## TiSi2-type titanium digermanide
LDA results
cell volume per atom: 15.1 Å^3/atom
observed: volume = 15.97 Å³/atom (diffraction)

## SrNdGaO4 (Pnma)
r²SCAN results
cell volume per atom: 16.1 Å^3/atom

## lithium metaborate (P3121)
r²SCAN results
cell volume per atom: 7.4 Å^3/atom
observed: LiBO2 (P21/c): volume = 9.26 Å³/atom (diffraction)

## Sr2XeF8 (P4/mnc)
r²SCAN+rVV10 results
cell volume per atom: 16.7 Å^3/atom

## La3Ta3N8 (Pc)
r²SCAN results
cell volume per atom: 14.1 Å^3/atom

## In3BiSe (P21/m)
r²SCAN+rVV10 results
cell volume per atom: 30.0 Å^3/atom

## TiFeGe (Pnma), no spin
r²SCAN results
cell volume per atom: 13.7 Å^3/atom

## InMoO4 (Cmmm)
r²SCAN+U results
cell volume per atom: 12.1 Å^3/atom

## TaW7C8 (P-6m2)
r²SCAN results
cell volume per atom: 10.5 Å^3/atom

## Tl4In2Cr3HfTi2Se16 (C2)
r²SCAN results
cell volume per atom: 27.2 Å^3/atom

## Ta6NbPdSe (P4/nmm)
rev-vdW-DF2 results
cell volume per atom: 17.9 Å^3/atom

## NiNbO4 (C2/m)
r²SCAN results
cell volume per atom: 12.0 Å^3/atom

## Ba2Sr2Ni7GaV8O32 (P1)
r²SCAN+U results
cell volume per atom: 12.0 Å^3/atom

## Zn18GaHf5Zr15N40 (P1)
r²SCAN results
cell volume per atom: 12.4 Å^3/atom

## vanadium(II) phosphate (Cmc21)
r²SCAN+U results
cell volume per atom: 11.7 Å^3/atom

## Pb8Tb18NiI18 (P-3m1)
r²SCAN+rVV10 results
cell volume per atom: 34.9 Å^3/atom

## NiPt2Sn6 (I4/mmm)
r²SCAN results
cell volume per atom: 21.8 Å^3/atom

## Ga24IrB7N32 (P1)
HSE06 results
cell volume per atom: 10.5 Å^3/atom

## NaScHfSe4 (P21/m)
r²SCAN results
cell volume per atom: 26.4 Å^3/atom

## KAg(CN)2 (P-31c)
r²SCAN results
cell volume per atom: 22.7 Å^3/atom
observed: volume = 23.02 Å³/atom (diffraction)

## AcFeGe2O7 (P3121)
r²SCAN+U results
cell volume per atom: 14.3 Å^3/atom

## Ca2MgPd13Si2 (I4mm)
r²SCAN results
cell volume per atom: 16.1 Å^3/atom

## In4TiSe4S4 (R3m)
r²SCAN+rVV10 results
cell volume per atom: 23.6 Å^3/atom

## Ca2Y3Ge3 (P63/mcm)
PBEsol results
cell volume per atom: 25.0 Å^3/atom

## BaSr2GeO4(O2) (Cmc21)
r²SCAN+rVV10 results
cell volume per atom: 15.7 Å^3/atom

## ordered W0.5Mo0.5Se2 (Cmc21)
r²SCAN results
cell volume per atom: 24.0 Å^3/atom

## zirconium silicon selenide (P4/nmm)
r²SCAN results
cell volume per atom: 18.7 Å^3/atom
observed: volume = 18.30 Å³/atom (diffraction)

## Nb2Se (C2/m)
r²SCAN results
cell volume per atom: 20.5 Å^3/atom

## CeCoSi (Pnma)
r²SCAN results
cell volume per atom: 16.8 Å^3/atom

## strontium chromite (P4/mmm)
r²SCAN results
cell volume per atom: 11.1 Å^3/atom

## SnMo2F8 (P-1)
r²SCAN results
cell volume per atom: 16.8 Å^3/atom

## HgIn2GaSnP5 (C2)
r²SCAN+rVV10 results
cell volume per atom: 24.1 Å^3/atom